DFT results

* Ca5MgTe5S in Cm, +0.75% biaxial strain in the (100) plane: HSE12 calculated band gap 2.66 eV
* ZrSnSi2O8 in I-4: r2SCAN median energy of the optical transitions 10.30 eV
* Gd₃SnO in Pm3̄m, cubic: PBEsol density of states within about 0.2 eV of the Fermi level 1.334 states/eV per atom, spin polarisation near the Fermi level -40.14 %, largest spin moment on one atom 6.790 μB
* Pb₅SnSe₆ in C2/m, monoclinic: WC (remark: doubtful: the gap is so narrow that the bands may be crossed or inverted) calculated band gap 0.10 eV
* CaCr₂In₄ in I4/mmm, tetragonal: PBEsol (remark: not the ground state) lowest optical phonon at the zone centre (negative if imaginary) 58.59 cm⁻¹
* Mg₃NbAu₄ in P4/mmm, tetragonal: r2SCAN density of states within about 0.2 eV of the Fermi level 0.388 states/eV per atom, shear modulus (Hill average) 44.25 GPa, Young's modulus (Hill average) 117.2 GPa, elastic constant C11 150.1 GPa, elastic constant C12 87.67 GPa, elastic constant C13 97.92 GPa
* Pb₄H₈N₂S₂ in C2/c, monoclinic: r²SCAN+rVV10+SOC formation energy 0.08 eV/atom
* BaFeRhO₆ in P312, trigonal, at 1.5 GPa: BLYP (remark: doubtful) volume 14.6 Å³/atom
* Lu2Ni2O7 in Fd-3m: r2SCAN (remark: doubtful: two programs disagree under PBEsol) bulk modulus 219 GPa
* Au8In3Sn in R3m: r2SCAN calculated band gap 0.00 eV
* MnCu₂TeO₆ in R3, rhombohedral: AM05 density of states within about 0.2 eV of the Fermi level 0.553 states/eV per atom, spin polarisation near the Fermi level 51.56 %, largest spin moment on one atom 3.036 μB
* δ-Pd₂Al₃: LDA calculated band gap 0.00 eV
* Co5Ge3 in Cmmm: PET-OMat-S (machine-learned potential) (remark: without LO-TO splitting) highest zone-center phonon 325 cm-1
* wurtzite InP in P63mc, -0.8% biaxial strain in the (10-10) plane: RS-DDH calculated smallest direct gap 1.274 eV [lab value: InP (P63mc): band gap = 1.42 eV (nanostructure, 300 K, photoluminescence)]
* Pb4S2SeTe in I-42m: r2SCAN electron effective mass 0.41 m_e
* AlBN2 in P-4m2, +1.5% biaxial strain in the (110) plane: PBEsol strain normal to the (110) plane -1.331 %
* Fe₄PtPd in F4̄3m, cubic, +2% uniaxial strain along [001]: BEEF-vdW magnetic moment 1.72 μB/atom
* ZrAg₃ in P4/nmm, tetragonal: LDA (remark: doubtful: it includes the strain energy of another functional's geometry) formation energy -0.01 eV/atom
* Mg₂Be₂ZnTe₅ in R3m, rhombohedral: HSE06 density of states within about 0.2 eV of the Fermi level 0.144 states/eV per atom
* Ga₂Al₄N₃As₃ in Cm, monoclinic: r2SCAN volume 16.0 Å³/atom
* ZrTiPd2Si2 in P-4m2, P-4m2 order with 67% unlike pairs: PBEsol+DMFT calculated band gap 0.00 eV
* alpha-AgSbS2 in C2/c, started as Cc: PBEsol formation energy -0.21 eV/atom [lab value: AgSbS2 (phase not stated): formation enthalpy = -103 kJ/mol, or -0.267 eV/atom (298 K, EMF)]
* Sc4FePt in P4/mmm: PET-OMat-S (machine-learned potential) (remark: without LO-TO splitting) highest zone-center phonon 272 cm-1
* Sn₄Pb₂STe₅ in P3m1, trigonal, +3% uniaxial strain along [11-20]: PBEsol energy relative to the unstrained cell 3.949 meV/atom, uniaxial stress, positive in tension 1.444 GPa
* SrLu₂HfO₆ in R3̄, rhombohedral, +1% biaxial strain in the (0001) plane: PET-OMat-S (machine-learned potential) energy relative to the unstrained cell 2.885 meV/atom, mean in-plane stress, positive in tension 3.017 GPa
* Ir₂Cu₃Al₃ in P3m1, trigonal, +0.5% biaxial strain in the (0001) plane: LDA volume 13.9 Å³/atom
* FePd₃Ni₂ in Cmmm, orthorhombic: SevenNet-0 (machine-learned potential) lowest optical phonon at the zone centre (negative if imaginary) 92.68 cm⁻¹
* La2BiTe in Pmmm: HSEsol calculated band gap 0.00 eV
* Ca3Ag2Sn2As4 in P-3m1, +1% biaxial strain in the (0001) plane: HSE06 calculated band gap 0.00 eV
* AgNbWO₆ in P4̄2₁m, tetragonal: GW (G₀W₀@r²SCAN) onset of strong absorption (10 per μm) 4.454 eV, reflectance at 589 nm 15.61 %, refractive index at 589 nm 2.306, extinction coefficient at 589 nm 0.000, refractive index at 193 nm 2.240, extinction coefficient at 193 nm 1.241
* GeSi₄C₄Sn in I4̄, tetragonal: HSE06 calculated smallest direct gap 1.901 eV
* layered perovskite Sr₂TiO₄, +1.5% uniaxial strain along [110]: PBEsol lattice constant a 3.898 Å, lattice constant c 12.47 Å, density 5.030 g/cm³, mean distance to the nearest neighbour 2.101 Å, shortest distance from Sr to its first shell of neighbours 2.454 Å, longest distance from Sr to its first shell of neighbours 2.787 Å [lab value: unstrained Sr2TiO4 (I4/mmm): a = 3.884, c = 12.589 Å (295 K, powder XRD), density = 4.7 g/cm³]